DFT (r2SCAN) run on 8H-silicon carbide, at 7.5 GPa finished: theoretical band gap Eg = 2.14 eV; vs expt.: SiC (8H, P63mc) at ambient pressure: band gap = 2.86 eV (indirect, exciton gap)
MACE-MPA-0 (machine-learned potential) run on LuCu2O4 (I41/a) finished: volume per atom = 10.7 Å³ per atom
DFT (PBEsol) run on Hf₄TaW₃Si₄ (I4̄2m, no. 121), -2.25% biaxial strain in the (001) plane, other dimensions held finished: average nearest-neighbor distance = 2.628 angstrom, d_min(Hf–first shell) = 2.672 angstrom, first-shell Hf bond distance (max.) = 2.687 angstrom
DFT (PBEsol) run on TaPO₅ (P4/nmm, no. 129) finished: volume per atom = 11.9 Å³ per atom; vs expt.: TaPO5 (P21/c): volume = 14.08 Å³/atom (diffraction)